Computed values

Q: What does HSE06 give for AlPO4 [P2/c]?
A: The theoretical smallest direct gap is 7.517 eV.

Task: estimate the LDA result for C1 Ca1 O3 [Ama2].
Answer: theoretical smallest direct gap 4.728 eV

Task: estimate the PBEsol result for Ba2Cu2STeSe [Cm] (+1% biaxial strain in the (001) plane).
Answer: theoretical smallest direct gap 0.860 eV

Q: What does N12 give for KNa4CuO2Se [P4/mmm] (+1.5% uniaxial strain along [001])?
A: The theoretical smallest direct gap is 1.725 eV.

Task: estimate the PBEsol0 result for Ir1 K1 Te2 [P3̄m1].
Answer: theoretical smallest direct gap 2.563 eV, shear modulus (Hill average) 32.20 GPa, Young's modulus (Hill average) 80.77 GPa, elastic constant C11 128.7 GPa, elastic constant C12 42.31 GPa and elastic constant C13 28.78 GPa

Q: What does LDA give for Mg1 Pb2 Se4 Sn1 [C2/m]?
A: The theoretical smallest direct gap is 0.344 eV.

Experiment gives unstrained CuInTe2 (I-42d) a band gap of 1.06 eV.
Task: estimate the HSE06 result for chalcopyrite CuInTe₂ (-1.5% biaxial strain in the (110) plane).
Answer: theoretical smallest direct gap 1.032 eV, energy relative to the unstrained cell 3.872 meV/atom and mean in-plane stress, positive in tension -1.359 GPa

Q: What does r²SCAN0 give for F1 H4 K5 [R3̄m]?
A: The theoretical smallest direct gap is 5.737 eV.

Q: What does LDA give for Au1 Lu1 S3 Sr1 [Cmcm]?
A: The theoretical smallest direct gap is 1.466 eV.

Q: What does RS-DDH give for Al1 B2 N3 [Cm] (at 10 GPa)?
A: The theoretical smallest direct gap is 4.919 eV.

Q: What does HSE06 give for SrAlInSnO6 [R3]?
A: The theoretical smallest direct gap is 4.583 eV.

Task: estimate the HSE06 result for SnGeSi6 [Pmm2] (at 3 GPa).
Answer: theoretical smallest direct gap 0.795 eV

Q: What does r2SCAN give for Bi1 Ca1 Na1 [F4̄3m]?
A: The theoretical smallest direct gap is 1.583 eV.

Task: estimate the HSE06 result for Al1 N2 Sc1 [R3m] (+3% uniaxial strain along [0001]).
Answer: theoretical smallest direct gap 4.466 eV

Measurements on MgZn2O3 (alloy, P63mc) find a band gap of 3.99 eV (film, optical transmission).
Q: What does DD-RSH-CAM give for MgZn2O3 [I-4m2] (at 6 GPa)?
A: The theoretical smallest direct gap is 4.876 eV.

Q: What does PBEsol give for C5 Si3 Ti2 [P3m1]?
A: The theoretical smallest direct gap is 0.714 eV.

Q: What does B3LYP give for Ga1 P1 S2 Se1 Te1 [P1] (on the lattice of AlPS2TeSe)?
A: The theoretical smallest direct gap is 2.971 eV.

Q: What does PBEsol give for Ag1 As1 Cl6 Rb2 [Fm3̄m]?
A: The theoretical smallest direct gap is 2.236 eV.

Task: estimate the r2SCAN result for wolframite-type GaTaO₄ (+2.4% biaxial strain in the (001) plane, other dimensions held).
Answer: theoretical smallest direct gap 4.144 eV

Q: What does r2SCAN give for SrLaNS [R3m] (on the lattice of CaLaNS)?
A: The theoretical smallest direct gap is 1.781 eV.

Task: estimate the AM05 result for Nb1 Rb1 Se3 [Cmc2₁] (+2% biaxial strain in the (001) plane, other dimensions held) (remark: doubtful: the gap is so narrow that the bands may be crossed or inverted).
Answer: theoretical smallest direct gap 0.093 eV

Q: What does r2SCAN give for Cu2 In2 S1 Te3 [C2]?
A: The theoretical smallest direct gap is 0.400 eV.

Q: What does B3PW91 give for Cu1 Hg1 In1 Te3 [Cm]?
A: The theoretical smallest direct gap is 0.744 eV.

Q: What does HSE06+D3 give for Au1 C1 N1 [P6mm]?
A: The theoretical smallest direct gap is 2.925 eV.

Experimentally, unstrained Be1 Se1 (zincblende, F-43m) has a smallest direct gap of 5.5 eV (direct gap at zone centre).
Q: What does HISS give for Be1 Se1 [P4/nmm] (+1% uniaxial strain along [100], other dimensions held)?
A: The theoretical smallest direct gap is 3.908 eV.

In the lab, Ga1 S1 (3-layer polytype, R-3m) shows a band gap of 2.55 eV (film, room-temperature photoluminescence).
Q: What does DD-RSH-CAM give for Ga1 S1 [R3̄m]?
A: The theoretical smallest direct gap is 2.967 eV.

Q: What does DD-RSH-CAM give for ZnSiN2 [R-3m]?
A: The theoretical smallest direct gap is 5.014 eV.

Q: What does DD-RSH-CAM give for InGa2AlP4 [I-4]?
A: The theoretical smallest direct gap is 2.399 eV.

Task: estimate the rSCAN result for B1 Be2 F2 Fr1 O3 [R32].
Answer: theoretical smallest direct gap 6.161 eV

Task: estimate the M05-2X result for S1 Te5 Zn6 [Cm] (-1% biaxial strain in the (001) plane).
Answer: theoretical smallest direct gap 4.449 eV

Q: What does r²SCAN0 give for Ga1 O6 P1 S1 [P312]?
A: The theoretical smallest direct gap is 2.841 eV.

Task: estimate the vdW-DF2 result for SrSnS3 [Pnma].
Answer: theoretical smallest direct gap 0.501 eV